crystal & space group & case & method & remark & result & experimental value \\
\hline
orthorhombic LaLuO$_{3}$ & - & Hf substituting for Lu (Hf$_{Lu}$), 1 in 8 & r²SCAN+rVV10 & - & theoretical width of the largest electronic gap close to E$_{F}$ 4.019 eV; theoretical E$_{gap}$ (HOMO-LUMO) 0.450 eV & LaLuO3 (Pnma): optical gap = 5.6 eV (at an unstated temperature, on a single crystal) \\
RbSbS$_{2}$ & P-1 & N substituting for S (N$_{S}$) (site 4 of 4), 1 in 16 & vdW-DF2 & - & theoretical width of the largest electronic gap close to E$_{F}$ 1.231 eV; theoretical E$_{gap}$ (HOMO-LUMO) 0.312 eV & - \\
beta-B$_{3}$Si & - & - & HSE06 & - & theoretical width of the largest electronic gap close to E$_{F}$ 2.154 eV; theoretical E$_{gap}$ (HOMO-LUMO) 2.154 eV & band gap = 2.0 eV (diffuse reflectance) \\
ZnTe & P6422 & - & DD-RSH-CAM & - & theoretical width of the largest electronic gap close to E$_{F}$ 1.476 eV; theoretical E$_{gap}$ (HOMO-LUMO) 1.476 eV & ZnTe (F-43m): band gap = 2.28 eV (298 K) \\
MgLa2HfO6 & P21/c & S substituting for O (site 1 of 3), 1 in 24 & DD-r²SCANH & - & theoretical width of the largest electronic gap close to E$_{F}$ 6.326 eV; theoretical E$_{gap}$ (HOMO-LUMO) 6.326 eV & - \\
zinc-blende GaP & F-43m & W substituting for Ga (W$_{Ga}$), 1 in 16 & r²SCAN & - & theoretical width of the largest electronic gap close to E$_{F}$ 0.554 eV; theoretical E$_{gap}$ (HOMO-LUMO) 0.000 eV & undoped GaP (zincblende, F-43m): band gap = 2.25 eV (300 K) \\
Li5AlS4 & P21/m & neutral S vacancy (site 2 of 3), 40-atom cell & DD-RSH-CAM & - & theoretical width of the largest electronic gap close to E$_{F}$ 3.943 eV; theoretical E$_{gap}$ (HOMO-LUMO) 3.943 eV & - \\
KAuH$_{3}$ & I4/mmm & - & AM05 & - & theoretical width of the largest electronic gap close to E$_{F}$ 1.684 eV; theoretical E$_{gap}$ (HOMO-LUMO) 1.684 eV & - \\
MgTe & R3m & - & LDA & - & theoretical width of the largest electronic gap close to E$_{F}$ 2.241 eV; theoretical E$_{gap}$ (HOMO-LUMO) 2.241 eV & MgTe (F-43m): band gap = 3.6 eV \\
jimboite (Mn$_{3}$B$_{2}$O$_{6}$) & - & - & HSE06 & not the ground state & theoretical width of the largest electronic gap close to E$_{F}$ 3.374 eV; theoretical E$_{gap}$ (HOMO-LUMO) 3.374 eV; largest atomic spin magnetic moment 4.455 μ_B & - \\
MgCdSSe & Cm & Na substituting for Mg (next to 1 S and 3 Se), 1 in 8 & HSE06 & - & theoretical width of the largest electronic gap close to E$_{F}$ 2.057 eV; theoretical E$_{gap}$ (HOMO-LUMO) 0.000 eV; net magnetic moment of the simulation cell (spin only) 1 μ_B; largest atomic spin magnetic moment 0.265 μ_B & - \\
VPO$_{5}$ & - & 2D slab & HSE12s & - & theoretical width of the largest electronic gap close to E$_{F}$ 3.660 eV; theoretical E$_{gap}$ (HOMO-LUMO) 3.660 eV & - \\
KGeH$_{3}$ & P2$_{1}$/m & Sb substituting for Ge (Sb$_{Ge}$), 1 in 6 & HSE03 & - & theoretical width of the largest electronic gap close to E$_{F}$ 1.688 eV; theoretical E$_{gap}$ (HOMO-LUMO) 0.640 eV; net magnetic moment of the simulation cell (spin only) 1 μ_B; largest atomic spin magnetic moment 0.195 μ_B & - \\
Al$_{8}$P$_{3}$As$_{2}$Sb$_{3}$ & Cm & Se substituting for As (Se$_{As}$) (site 1 of 2), 1 in 4 & LDA & - & theoretical width of the largest electronic gap close to E$_{F}$ 0.238 eV; theoretical E$_{gap}$ (HOMO-LUMO) 0.000 eV & - \\
Cd5ZnSeTe5 & Cm & - & HSE06 & - & theoretical width of the largest electronic gap close to E$_{F}$ 1.292 eV; theoretical E$_{gap}$ (HOMO-LUMO) 1.292 eV & - \\
BaZnP$_{2}$O$_{7}$ & P-1 & Hg substituting for Zn (Hg$_{Zn}$), 1 in 4 & r²SCAN+D3(BJ)-ATM & - & theoretical width of the largest electronic gap close to E$_{F}$ 3.933 eV; theoretical E$_{gap}$ (HOMO-LUMO) 3.933 eV & - \\
Ba$_{2}$ZnAsSb & P2$_{1}$/m & - & DD-RSH-CAM & - & theoretical width of the largest electronic gap close to E$_{F}$ 1.033 eV; theoretical E$_{gap}$ (HOMO-LUMO) 1.033 eV & - \\
Ba$_{3}$Sb$_{2}$O & Pbam & - & HISS & - & theoretical width of the largest electronic gap close to E$_{F}$ 1.197 eV; theoretical E$_{gap}$ (HOMO-LUMO) 1.197 eV & - \\
AlZrTaO$_{6}$ & P4$_{2}$nm & - & HSE06 & - & theoretical width of the largest electronic gap close to E$_{F}$ 4.470 eV; theoretical E$_{gap}$ (HOMO-LUMO) 4.470 eV & - \\
Sn3O4 & P21/c & - & HISS & - & theoretical width of the largest electronic gap close to E$_{F}$ 2.754 eV; theoretical E$_{gap}$ (HOMO-LUMO) 2.754 eV & Sn3O4 (P21/c): band gap = 2.61 eV (nanostructure, diffuse reflectance) \\
Mg3CdZn3O7 & R3m & - & DSH & - & theoretical width of the largest electronic gap close to E$_{F}$ 3.415 eV; theoretical E$_{gap}$ (HOMO-LUMO) 3.415 eV & - \\
SrMg$_{5}$P$_{4}$ & P-3m1 & neutral interstitial Sr (Sr$_{i}$), 40-atom cell & HSE06 & - & theoretical width of the largest electronic gap close to E$_{F}$ 1.619 eV; theoretical E$_{gap}$ (HOMO-LUMO) 0.000 eV & - \\
wolframite-type GaTaO$_{4}$ & - & Te substituting for Ga (Te$_{Ga}$), 1 in 4 & HSE06 & - & theoretical width of the largest electronic gap close to E$_{F}$ 3.130 eV; theoretical E$_{gap}$ (HOMO-LUMO) 0.000 eV & undoped GaTaO4 (P2/c): band gap = 4.61 eV (powder, diffuse reflectance) \\
CaLa$_{2}$ZrO$_{6}$ & R3 & Hf substituting for La (Hf$_{La}$) (site 2 of 2), 1 in 6 & PBE0-1/3 & - & theoretical width of the largest electronic gap close to E$_{F}$ 4.518 eV; theoretical E$_{gap}$ (HOMO-LUMO) 2.386 eV; net magnetic moment of the simulation cell (spin only) 1 μ_B; largest atomic spin magnetic moment 0.383 μ_B & - \\